{"compound": "MgScGaO₄", "space_group": "No. 160", "system": "-1.6% biaxial strain in the (0001) plane", "method": "mBJ", "theoretical VBM–CBM gap [eV]": 5.48}
{"compound": "Gd₂EuO₃", "space_group": "No. 44", "system": "+1.5% uniaxial strain along [100]", "method": "GGA-PBE", "theoretical VBM–CBM gap [eV]": 0.00}
{"compound": "LaTaO₄", "space_group": "No. 115", "method": "HSEsol", "theoretical VBM–CBM gap [eV]": 3.45}
{"compound": "MgO", "space_group": "F-43m", "method": "GGA-PBE", "theoretical VBM–CBM gap [eV]": 3.13, "observed": "MgO (Fm-3m): band gap 7.7 eV (direct, optical)"}
{"compound": "Ba2ZrRuO6", "space_group": "C2/m", "system": "on the lattice of Sr2ZrRuO6", "method": "GGA-PBE", "theoretical VBM–CBM gap [eV]": 0.00}
{"compound": "Zr₁₀AlGaPb₆", "space_group": "No. 162", "system": "on the lattice of Zr10AlGaSn6", "method": "LAK", "theoretical VBM–CBM gap [eV]": 0.00}
{"compound": "hexagonal close-packed Ni", "system": "+3% biaxial strain in the (0001) plane", "method": "rSCAN", "theoretical VBM–CBM gap [eV]": 0.00, "observed": "unstrained Ni (Fm-3m): band gap 0 eV (a metal, no gap)"}
{"compound": "thortveitite-type In₂Ge₂O₇", "method": "LDA", "theoretical VBM–CBM gap [eV]": 1.64, "observed": "band gap 4.43 eV"}
{"compound": "cubic double perovskite Sr2MnWO6", "space_group": "Fm-3m", "method": "HSEsol", "theoretical VBM–CBM gap [eV]": 1.68}
{"compound": "Mg₂Cd₃Zn₃O₈", "space_group": "No. 156", "system": "+1.2% uniaxial strain along [0001]", "method": "LDA", "theoretical VBM–CBM gap [eV]": 0.31}
{"compound": "BaSrTi₂O₆", "space_group": "No. 38", "method": "r2SCANh", "theoretical VBM–CBM gap [eV]": 3.15, "observed": "Ba0.5Sr0.5TiO3 (alloy, Pm-3m): optical gap 3.2 eV (film, spin-coated at 8000 rpm on Si, annealed at 850 C, Tauc plot from reflectance)"}
{"compound": "SnZnO2", "space_group": "Pm", "method": "HSE06", "theoretical VBM–CBM gap [eV]": 0.78}
{"compound": "TaVN2", "space_group": "Imm2", "method": "SCAN", "theoretical VBM–CBM gap [eV]": 0.00}
{"compound": "CsMgF3", "space_group": "Pm-3m", "system": "+3% uniaxial strain along [111]", "method": "WC", "theoretical VBM–CBM gap [eV]": 6.70}
{"compound": "GaAlO₃", "space_group": "No. 161", "method": "GGA-PBEsol", "theoretical VBM–CBM gap [eV]": 3.87, "observed": "GaAlO3 (alloy, R-3c): band gap 6.45 eV (film, XPS energy-loss onset)"}
{"compound": "ZnH₂O₂", "system": "2D sheet", "method": "PBEsol+D3(BJ)", "theoretical VBM–CBM gap [eV]": 2.78}
{"compound": "K₂TeOF₄", "space_group": "No. 63", "system": "at 20 GPa", "method": "HSE06@PBE", "theoretical VBM–CBM gap [eV]": 5.89}
{"compound": "Na2WO4", "space_group": "Fd-3m", "method": "HSE06@PBE", "theoretical VBM–CBM gap [eV]": 6.50}
{"compound": "Mg2Cu", "space_group": "Fddd", "system": "+2% uniaxial strain along [010]", "method": "r²SCAN", "theoretical VBM–CBM gap [eV]": 0.00, "observed": "unstrained Mg2Cu (Fddd): band gap 0 eV (metallic, no gap)"}
{"compound": "Pd₂BiSn", "space_group": "No. 187", "method": "LAK", "theoretical VBM–CBM gap [eV]": 0.00}
{"compound": "CdZnSn₄O₁₀", "space_group": "No. 38", "method": "GGA-PBEsol", "theoretical VBM–CBM gap [eV]": 0.66}
{"compound": "CdZnSSe", "space_group": "No. 156", "system": "on the lattice of HgZnSSe", "method": "HSE06", "theoretical VBM–CBM gap [eV]": 1.67, "observed": "Cd0.5Zn0.5S0.5Se0.5 (wurtzite, P63mc): band gap 2.45 eV (film, 300 K, optical transmission)"}
{"compound": "ordered Ta₀.₅Nb₀.₅O₂", "space_group": "No. 47", "method": "vdW-DF-C09", "theoretical VBM–CBM gap [eV]": 0.00}
{"compound": "1T-HfSe₂", "method": "LDA", "theoretical VBM–CBM gap [eV]": 0.36, "observed": "band gap 1.13 eV"}